Calculations on ScFeO$_3$ [R-3c] with PBEsol+SOC yield a net magnetic moment μ of 0.2 μ_B/atom.

Calculations on VMnFeAl [F-43m] with PBEsol yield a net magnetic moment μ of 0.2 μ_B/atom. Experiment gives it a saturation moment per atom of 0.21 μB (quaternary Heusler with Fe/Mn disorder, 3 K, isothermal magnetization).

With HSE06, we obtain for SrCrF4 [I4/mcm] (spins alternating (101) planes) a net magnetic moment μ of 0.0 μ_B/atom.

Calculations on CrAu$_2$ [Pnma] with TM (remark: not the ground state) yield a net magnetic moment μ of 1.3 μ_B/atom.

Calculations on V$_3$Mn$_5$Co$_3$Zn [P3m1] (same cell size and shape as Nb$_3$Mn$_5$Co$_3$Zn) with PBEsol (remark: doubtful) yield a net magnetic moment μ of 0.1 μ_B/atom.

Calculations on Tl6Fe2O5 [Cm] (on the lattice of K6Fe2O5) with r2SCAN yield a net magnetic moment μ of 0.0 μ_B/atom.

With r2SCAN+rVV10, we obtain for FePdB2 [Imma] a net magnetic moment μ of 0.3 μ_B/atom.

Calculations on MnFe$_3$Ni$_8$ [Fmmm] with HSE06 yield a net magnetic moment μ of 1.6 μ_B/atom.

With LDA, we obtain for Fe$_3$CoPdMn [P3m1] a net magnetic moment μ of 2.1 μ_B/atom.

With r2SCAN-L, we obtain for α-Sr$_2$CrO$_4$ [I4/mmm] (spin-parallel state) a net magnetic moment μ of 0.3 μ_B/atom.

With LDA (VWN), we obtain for MnGa$_4$ [Im-3m] (biaxial ε$_∥$ = +2%, (110) plane) (remark: not the ground state) a net magnetic moment μ of 0.1 μ_B/atom.

Calculations on GdNiP$_2$ [P4/nmm] with r2SCAN yield a net magnetic moment μ of 1.8 μ_B/atom.

With MS2, we obtain for SnV2S5Te [P3m1] a net magnetic moment μ of 0.2 μ_B/atom.

Calculations on MnFeCo$_3$Pd$_3$ [P4mm] with SCAN yield a net magnetic moment μ of 1.6 μ_B/atom.

Calculations on TiCr$_2$VC$_2$ [P6$_3$/mmc] with r2SCAN (remark: doubtful) yield a net magnetic moment μ of 0.1 μ_B/atom.

With LDA, we obtain for CrIr$_3$ [P6$_3$/mmc] (+0.75% [0001] uniaxial strain) a net magnetic moment μ of 0.0 μ_B/atom.